Calculated properties

Within HSE06 hybrid DFT, monoclinic Ni1 Ru4 Si5 in #12 is found to have a DOS near EF (about ±0.2 eV) of 0.348 states/eV per atom.

Within vdW-DF3-opt2, orthorhombic C3H5N3O8 in #36 is found to have a theoretical bandgap of 3.5 eV.

tetragonal Bi1 In4 Se3 in #139 was studied in r2SCAN meta-GGA, where its DOS near EF (about ±0.2 eV) equals 0.362 states/eV per atom.

triclinic C14H16Cl2N2O6 in #2 ((100) biaxial strain, ε = -1.2%) was studied in r2SCAN+D3(BJ), where its theoretical direct gap Eg,dir equals 1.676 eV.

Within rigid-ion Morse (force field), orthorhombic Ca2 O4 Sn1 in #55 ((001) biaxial strain, ε = +1.5%) is found to have an average volume per atom of 13 Å3/atom. In the lab, unstrained Ca2 O4 Sn1 (Pbam) shows a volume of 13.02 Å³/atom (diffraction).

Pd5Cu in P4/mmm was studied in PET-OMAD-S (machine-learned potential), where its average volume per atom equals 14 Å3/atom.

Within PET-MAD-S 1.6 (machine-learned potential), monoclinic Ag2 As2 Cu1 Fr3 in #12 is found to have a VRH shear modulus G of 6.34 GPa, a polycrystalline Young's modulus (Hill) of 17.35 GPa, a polycrystalline Poisson's ratio ν (Hill average) of 0.367, a speed of sound (longitudinal, polycrystalline) of 2.116 km s⁻¹, a transverse acoustic velocity vT in polycrystalline form of 0.969 km s⁻¹ and an elastic-constant Debye temperature TD of 100.6 K.

Within PBEsol+DMFT, trigonal Mn1 Ru3 Sc2 in #164 is found to have a long-time d-shell moment in the paramagnet (maximum over sites) of 3.214 Bohr magnetons and a largest instantaneous d-shell magnetic moment of 3.482 Bohr magnetons.